DFT results

According to MS0, Hf3ZrC2N2 in P4/mmm, No. 123 has an enthalpy of formation of -1.42 eV/atom.
At the evGW@r²SCAN level, B20 RuGe (ε = +2% along [111], all other strain components zero) (remark: doubtful) shows a calculated lowest direct bandgap of 0.431 eV. When unstrained RuGe (B20 cubic, P213) is measured, the band gap is 0.15 eV (ceramic, electrical resistivity).
According to AFQMC, BaHSI in P6_3mc, No. 186 has an E_coh per atom of 3.638 eV/atom.
According to PBEsol, ScZn3InO6 in R3m, No. 160 has a calculated lowest direct bandgap of 1.025 eV.
According to HSE06, ScMg6Y in P4/mmm, No. 123 has an enthalpy of formation of -0.06 eV/atom.
According to PBEsol, IrC in P6_3/mmc, No. 194 has a volume per atom of 9.9 Å^3/atom.
According to r²SCAN+D3(BJ)+SOC, InAl7N5AsP2 in Pm (-2% uniaxial strain along [010]) has a volume per atom of 14.2 Å^3/atom.
At the PBEsol level, YVS4 in I4_1/amd, No. 141 shows a compression modulus of 61 GPa.